DFT results

ZnRh2W (P4/mmm) | r²SCAN | absolute value of the nuclear quadrupole coupling constant of zinc 0.125 MHz | highest ν_NQR(Zn) 0.038 MHz
Y5Sb2Te2 (Cmce) | r2SCAN+rVV10 | formation energy -1.28 eV/atom
Sr4GeN4 (P2_1/c) | r²SCAN | E_above_hull 0.0 meV per atom | cohesion energy 4.15 eV/atom | density ρ 4.83 g cm⁻³
V2YK2RbO8 (P-3m1) | r²SCAN | E_above_hull 0.0 meV per atom | cohesion energy 5.57 eV/atom | density ρ 3.44 g cm⁻³
ZnLiCsTe2 (I-4m2) | r2SCAN shifted to the HSE06 gap + SOC | calculated onset–gap separation (E_onset − E_gap) 0.10 eV | direct absorption onset at α = 10 μm⁻¹ 3.09 eV | linear absorption coefficient (direct transitions, 589 nm) 0.00 per μm | ideal solar conversion efficiency of a 0.5 micron thick PV cell without phonon-assisted absorption 15.1 %
WTeSe (P-6m2) | r2SCAN+rVV10 | E_above_hull 49 meV per atom | cohesion energy 4.85 eV/atom | density ρ 9.38 g cm⁻³ | DFT+SOC formation energy -0.288 eV/atom
InPtNiMg (F-43m) | r²SCAN | V/N 15.6 Å³/atom
K5NaI6 (C2/m) | r2SCAN shifted to the HSE06 gap + SOC | direct absorption onset at α = 1 μm⁻¹ 4.66 eV | calculated onset–gap separation (E_onset − E_gap) 0.05 eV | direct absorption onset at α = 10 μm⁻¹ 5.73 eV | linear absorption coefficient (direct transitions, 589 nm) 0.00 per μm | ideal solar conversion efficiency of a 0.5 micron thick PV cell without phonon-assisted absorption 0.0 %
Cr3SbP4O16 (Pm) | r2SCAN+U shifted to the HSE06 gap | refractive index in the long-wavelength limit 1.91 | electronic part of the relative permittivity (εel) 3.65 | n at 589 nm 1.97 | long-wavelength Δn 0.026 | double refraction for 589 nm light 0.021 | direct absorption onset at α = 1 μm⁻¹ 2.78 eV
Ca3Pt2Ge3 (Cmcm) | r²SCAN | Ca 3d partial density of states at the Fermi level per eV per Ca atom 0.32 | Pt 5d partial density of states at the Fermi level per eV per Pt atom 0.32 | Ge 4s partial density of states at the Fermi level per eV per Ge atom 0.029 | Ge 4p partial density of states at the Fermi level per eV per Ge atom 0.55
UPa3Cs2O12 (R-3m) | r²SCAN | saturation magnetisation μ_0M_s 0.031 T | degree of spin polarisation at the Fermi energy -71 %
Fe2Ba4S4I5 (I4/m) | r2SCAN+rVV10 | V/N 32.5 Å³/atom; vs observed: volume 32.34 Å³/atom (153 K, diffraction)